Simulation summary

According to r²SCAN, MoGeSi [P4/nmm, tetragonal] has a formation energy of -0.31 eV/atom.

According to HSE06, KNa2GdI6 [C2, monoclinic] has a calculated lowest direct bandgap of 4.28 eV and a calculated band gap in the presence of spin-orbit coupling of 3.64 eV.

At the PBEsol level, Hf3GeN [Cmcm, orthorhombic] shows a shear modulus μ of 101 GPa and an elastic modulus (E) of 256 GPa.

According to HSE06, as a correction to r2SCAN+rVV10, the (001) surface of Ba2CaTi3O9 [P4/mmm] (remark: from the mean of two faces 3.3 eV apart; about 1.8 eV more on a face of like energy; the crystal distorts in a learned potential) has an E_vac − E_VBM (HSE06) of 5.19 eV and a depth of the HSE06 conduction band minimum below the vacuum level of 1.93 eV.

According to r²SCAN, CuAlOSe [P4/nmm, tetragonal] has a total magnetic moment per atom of 0.00 μB/atom.

At the r2SCAN+rVV10 level, TaFe2B2 [I4/mmm] shows a volume per atom of 9.9 Å³ per atom.

At the HSE06+D3 level, CuTiPS5 [P-1] shows a formation energy of -0.74 eV/atom.

At the MS2 level, Ca7Zn24GeO32 [P1, triclinic] shows a total magnetic moment per atom of 0.00 μB/atom.

At the r2SCAN+rVV10 level, VCoB3 [Cmcm, orthorhombic] shows a shear modulus μ of 227 GPa and an elastic modulus (E) of 547 GPa.

At the PBEsol level, La4Ga2O9 [P21/c] shows a calculated lowest direct bandgap of 3.77 eV.

At the HSE06 level, Al8Sb7N [F-43m, cubic] shows a calculated energy gap of 0.00 eV.

According to band alignment (HSE06, as a correction to r2SCAN+rVV10), a (100)-oriented KBaBiWO6 surface [F-43m, cubic] (against: GaAs) (remark: about 1.9 eV more on a face of like energy; a learned potential puts a cut that couldn't be used 0.07 J/m² lower; the crystal distorts in a learned potential) has a valence-band discontinuity ΔE_v seen by holes from GaAs (HSE06 hybrid functional) of -1.29 eV and a HSE06 min(CBO, VBO) vs. GaAs of -1.29 eV.

According to r2SCAN+rVV10, lead diselenide [I4/mcm, tetragonal] has a volume per atom of 26.8 Å³ per atom.

According to r2SCAN+rVV10, BaSn2P2 [R-3m, rhombohedral] has a bulk elastic modulus of 49 GPa.

At the HSE06 level, CoTi7(CO3)16 [P-1] shows a calculated energy gap of 0.97 eV.

According to r2SCAN+rVV10, ordered CuGaTe1.5S0.5 [C2, monoclinic] has a formation energy of -0.39 eV/atom.

According to r2SCAN+rVV10, the (111) surface of antiperovskite Ca3BiN [Pm-3m] (against: InP) has a semilocal ionization energy of 3.71 eV and an electron affinity χ from a semilocal functional of 3.02 eV.

According to HSE06, In4AsP3 [I-42m] has a total magnetic moment per atom of 0.00 μB/atom.

At the r²SCAN level, V6GeAs [Pm-3, cubic] shows a formation energy of -0.46 eV/atom.

At the a learned potential, on slabs that it relaxed and DFT didn't level, Gd3InN [Pm-3m] (face: (1 1 1)) shows an area-weighted surface energy of the Wulff shape (MLIP-relaxed slabs, no DFT relaxation) of 1.452 J/m2, a relative area of the predominant {hkl} family on the equilibrium crystal shape (ECS), from MLIP-optimized slabs without DFT reoptimization of 43 %, a flatness of the Wulff polyhedron based on surface slabs relaxed only with a machine-learned force field of 1, a Wulff shape elongation (MLIP-relaxed slabs, no DFT relaxation) of 1, a Wulff particle sphericity Ψ (surface slabs relaxed by a machine-learning force field, not DFT) of 0.96 and a Wulff area fraction of {111} from slabs relaxed with a machine-learned potential and not with DFT of 8 %.

At the optB88-vdW level, Bi2GeTe4 [R-3m, rhombohedral] shows a mass density of 7.13 g cm⁻³ and a signed distance to the hull of all other phases (positive above) of 6 meV atom⁻¹. Experiment gives Bi2GeTe4 (R-3m) a density of 7.54 g/cm³ (hexagonal, experimental density).

At the PBEsol level, BiInTe2 [R3m, rhombohedral] shows a mass density of 7.25 g cm⁻³, a signed distance to the hull of all other phases (positive above) of 44 meV atom⁻¹ and an electronic density of states at the Fermi level N(E_F) of 0.04 per eV per atom.

At the r²SCAN level, a (10-10)-oriented SrGe4O9 surface [P321, trigonal] shows an E_ads(H) on an anion of -0.06 eV.

At the HSE06 level, Mg2TaN3 [Cmc21, orthorhombic] shows a minimum vertical separation between the two lowest conduction bands near the CBM (HSE06, up to 5 eV) of 0.74 eV.

According to G₀W₀@r2SCAN, polar orthorhombic zirconium(IV) oxide (start: r²SCAN) has a minimum direct band gap E_g (G0W0 on r2SCAN) of 5.97 eV and an E_g,dir − E_g (G0W0 on r2SCAN) of 0.15 eV. When ZrO2 (monoclinic, P21/c) is measured, the smallest direct gap is 5.3 eV (electron energy loss spectroscopy).

According to r²SCAN, Lu2AuZn [Fm-3m] has a shear modulus μ of 41 GPa and an elastic modulus (E) of 107 GPa.

At the HSE06 level, Ba2Ca(BO3)2 [C2/m, monoclinic] shows a calculated energy gap of 5.89 eV.

According to r2SCAN, averaged at 300 K, over all directions, magnesium carbodiimide [R-3m, rhombohedral] has a mean hole effective mass m_h* of 1.58 mₑ.

At the r²SCAN level, a (100)-oriented La2Ni4ZnSi3 surface [P-4m2, tetragonal] (non-spin-polarized) shows an E_surf of 1.44 J/m2.

According to r²SCAN, a (100)-oriented SrNi10Sb6 surface [Pnma, orthorhombic] has a meta-GGA (r2SCAN) adsorption energy for *H of -0.559 eV.

According to r²SCAN, Ba4MgAg3 [Pmm2, orthorhombic] has a bulk elastic modulus of 20 GPa.

According to r2SCAN+U, a (001)-oriented Mg24Zn4Ni3GeO32 surface [I4/mmm, tetragonal] has an E_surf of 0.92 J/m2.